{"formula": "chalcopyrite copper indium ditelluride", "case": "under 6 GPa", "experimental value": "CuInTe2 (I-42d): longitudinal speed of sound = 3.52 km/s (at room temperature, by ultrasonic pulse-echo, on a polycrystal); CuInTe2 (I-42d) at ambient pressure: transverse speed of sound = 1.853 km/s (polycrystal, 295 K, ultrasonic pulse-echo); CuInTe2 (chalcopyrite, I-42d) at ambient pressure: Debye temperature = 195 K; CuInTe2 (I-42d) at ambient pressure: Poisson's ratio = 0.313", "xc": "PBEsol", "elastic stiffness c33 [GPa]": 93.63, "elastic stiffness c44 [GPa]": 27.57, "Poisson's ratio (Hill)": 0.385, "vL (polycrystal) [km s⁻¹]": 3.962, "polycrystalline transverse sound velocity [km s⁻¹]": 1.712, "θD from elastic constants [K]": 192.0}
{"formula": "α-titanium", "xc": "PBEsol", "remark": "without LO-TO splitting", "highest optical phonon frequency at Γ [cm-1]": 189}
{"formula": "BaSi", "sg": "Cmcm", "xc": "PET-OMAD-S (machine-learned potential)", "remark": "without LO-TO splitting", "highest optical phonon frequency at Γ [cm-1]": 352}
{"formula": "tetragonal Sn2GeSi", "sg": "#115", "case": "+1% axial strain in the [001] direction", "xc": "LDA", "mean atomic volume [Å³ per atom]": 26.6}
{"formula": "LiZnN", "sg": "F-43m", "experimental value": "formation enthalpy = -137 kJ/mol (powder, high-temperature oxide melt drop solution calorimetry)", "xc": "WC", "enthalpy of formation [eV/atom]": -0.31}
{"formula": "LiMgPtSn", "sg": "F-43m", "experimental value": "volume = 16.36 Å³/atom (diffraction)", "xc": "PET-OMAD-S (machine-learned potential)", "mean atomic volume [Å³ per atom]": 16.5}
{"formula": "trigonal BeMgSe2", "sg": "#156", "xc": "PBEsol", "mean atomic volume [Å³ per atom]": 21.3}
{"formula": "rocksalt calcium monosulfide", "case": "biaxially strained by -1.5% in the (001) plane", "experimental value": "unstrained CaS (Fm-3m): volume = 23.03 Å³/atom (diffraction)", "xc": "PET-OMAD-S+D3(BJ) (machine-learned potential)", "mean atomic volume [Å³ per atom]": 20.9}
{"formula": "OsP2", "sg": "Immm", "experimental value": "OsP2 (Pnnm): volume = 14.64 Å³/atom (diffraction)", "xc": "r2SCAN", "mean atomic volume [Å³ per atom]": 15.1}
{"formula": "tetragonal ZnMgO2", "sg": "#123", "xc": "PET-OMAD-S (machine-learned potential)", "arithmetic mean of the Voigt and Reuss shear moduli [GPa]": 100.2, "isotropic Young's modulus in the Voigt–Reuss–Hill (VRH) scheme [GPa]": 252.5, "highest Gamma-point phonon wavenumber of the calculated cell [cm-1]": 504.5, "mixing energy relative to MgO and ZnO in the Fm-3m structure [meV/atom]": -10.39, "Poisson's ratio (Hill)": 0.261, "vL (polycrystal) [km s⁻¹]": 7.647}
{"formula": "thortveitite (scandium pyrosilicate)", "xc": "PBEsol", "remark": "without LO-TO splitting", "highest optical phonon frequency at Γ [cm-1]": 1136}
{"formula": "cubic zinc monoxide", "sg": "#216", "case": "under 9 GPa", "experimental value": "ZnO (P63mc) at ambient pressure: shear modulus = 45.5 GPa (298 K, isotropic average from single-crystal elastic constants); ZnO (hexagonal, P63mc) at ambient pressure: Young's modulus = 122 GPa (polycrystal, 293 K); ZnO (wurtzite, P63mc) at ambient pressure: hole mass = 0.59 m_e", "xc": "PBEsol", "hole effective mass mh* harmonically averaged over directions [m_0]": 0.382, "arithmetic mean of the Voigt and Reuss shear moduli [GPa]": 30.40, "isotropic Young's modulus in the Voigt–Reuss–Hill (VRH) scheme [GPa]": 86.49, "elastic stiffness c11 [GPa]": 203.4, "elastic stiffness c12 [GPa]": 177.3}
{"formula": "hexagonal magnesium diboride", "experimental value": "plasma energy = 6.3 eV (roughly, along c, from the spectral weight below 1.7 eV, at room temperature, by ellipsometry and reflectivity, on a single crystal), plasma energy = 6.3 eV (in the basal plane, 295 K, ellipsometry and reflectivity)", "xc": "PBEsol", "density of electronic states g(E) within roughly 0.2 eV on either side of the Fermi level [states/eV per atom]": 0.233, "average Fermi velocity [10⁵ m/s]": 8.447, "Drude ħω_p (rms average over x, y and z) [eV]": 7.125, "in-plane Drude plasma frequency [eV]": 7.239, "bare c-axis plasma frequency ωp,c [eV]": 6.892, "directionally averaged resistivity–mean free path product [10⁻¹⁶ Ω m²]": 8.962}
{"formula": "cubic Pt2Y", "sg": "#227", "experimental value": "a = 7.59 Å (C15)", "xc": "PBEsol", "density [g cm⁻³]": 14.53, "average nearest-neighbor distance ⟨dNN⟩ [Å]": 2.840, "lattice parameter a [Å]": 7.595, "average of the 6 shortest interatomic distances from the Pt site [Å]": 2.685}
{"formula": "tetragonal CuIn", "sg": "#129", "case": "at the lattice parameters of TiCu", "xc": "PBE", "calculated band-gap energy [eV]": 0.00}
{"formula": "BaAg2As2", "sg": "I4/mmm", "xc": "PBEsol", "remark": "without LO-TO splitting", "highest optical phonon frequency at Γ [cm-1]": 176}
{"formula": "L12 Cu3Pt", "case": "under 6 GPa", "xc": "PBE", "mean atomic volume [Å³ per atom]": 12.5}
{"formula": "rhombohedral Ga3Sr3Si2GeH3", "sg": "#146", "xc": "LDA", "enthalpy of formation [eV/atom]": -0.56}
{"formula": "antifluorite dilithium telluride", "sg": "#225", "case": "+1.2% axial strain in the [111] direction", "xc": "LDA (VWN)", "me* [m_0]": 0.35}
{"formula": "face-centered cubic metallic rhodium", "case": "under 10 GPa", "experimental value": "Rh (Fm-3m) at ambient pressure: volume = 13.75 Å³/atom (diffraction)", "xc": "MEAM (force field)", "mean atomic volume [Å³ per atom]": 13.3}
{"formula": "trigonal Al2GaP2As", "sg": "#156", "case": "biaxially strained by +1% in the (0001) plane", "xc": "LDA", "remark": "doubtful", "me* [m_0]": 0.33}
{"formula": "rock-salt SrS", "sg": "Fm-3m", "experimental value": "band gap = 4.1 eV (298 K)", "xc": "HSE06@PBE", "calculated band-gap energy [eV]": 3.47}
{"formula": "zincblende gallium monophosphide", "sg": "#216", "case": "biaxially strained by +1.6% in the (001) plane", "experimental value": "unstrained GaP (F-43m): smallest direct gap = 2.78 eV (298 K, at zone centre)", "xc": "GW (G0W0@PBE)", "calculated smallest direct gap [eV]": 2.512}
{"formula": "TiAl", "sg": "I41/amd", "xc": "r2SCAN", "(ρλ)_ab [10⁻¹⁶ Ω m²]": 26.08, "ρ0 × λ (∥ c) [10⁻¹⁶ Ω m²]": 18.08}
{"formula": "tetragonal Pt2GeSi", "sg": "#123", "case": "at the lattice parameters of Ru2GeSi", "xc": "LDA (VWN)", "density of electronic states g(E) within roughly 0.2 eV on either side of the Fermi level [states/eV per atom]": 0.280, "average Fermi velocity [10⁵ m/s]": 10.10}
{"formula": "orthorhombic sodium bromide", "sg": "#63", "experimental value": "NaBr (cubic, Fm-3m): density = 3.21 g/cm³ (293 K)", "xc": "PBEsol", "density [g cm⁻³]": 3.109, "average nearest-neighbor distance ⟨dNN⟩ [Å]": 2.921, "lattice parameter a [Å]": 4.013, "length of lattice vector b [Å]": 12.93, "lattice constant c [Å]": 4.237, "average of the 9 shortest interatomic distances from the Na site [Å]": 3.415}
{"formula": "B2 MgPd", "xc": "LDA", "bulk modulus B [GPa]": 115}
{"formula": "trigonal MoTaCAs", "sg": "#156", "xc": "PBEsol", "remark": "without LO-TO splitting", "highest optical phonon frequency at Γ [cm-1]": 558}
{"formula": "tetragonal AlBP2", "sg": "#115", "xc": "PBEsol on HSE06 bands with spin–orbit coupling", "hole mobility along the stress direction at 300 K [cm²/(V s)]": 405.0}
{"formula": "zincblende zinc monoselenide", "sg": "#216", "case": "under 3 GPa", "experimental value": "ZnSe (F-43m) at ambient pressure: shear modulus = 29.1 GPa, Young's modulus = 70.3 GPa (polycrystal, CVD); ZnSe (cubic, F-43m) at ambient pressure: C44 = 39.6 GPa; ZnSe (zinc blende, F-43m) at ambient pressure: C11 = 85.9 GPa, C12 = 50.6 GPa", "xc": "PBE", "arithmetic mean of the Voigt and Reuss shear moduli [GPa]": 27.38, "isotropic Young's modulus in the Voigt–Reuss–Hill (VRH) scheme [GPa]": 72.74, "elastic stiffness c11 [GPa]": 92.92, "elastic stiffness c12 [GPa]": 59.61, "elastic stiffness c44 [GPa]": 38.19}
{"formula": "NaCl-type hafnium(IV) carbide", "xc": "r2SCAN", "remark": "without LO-TO splitting", "highest optical phonon frequency at Γ [cm-1]": 420}
{"formula": "tetragonal Ta2HfC3", "sg": "#139", "xc": "r2SCAN", "elastic stiffness c33 [GPa]": 679.5, "elastic stiffness c44 [GPa]": 198.5, "Drude ħω_p (rms average over x, y and z) [eV]": 6.902, "in-plane Drude plasma frequency [eV]": 6.754, "bare c-axis plasma frequency ωp,c [eV]": 7.188, "directionally averaged resistivity–mean free path product [10⁻¹⁶ Ω m²]": 9.239}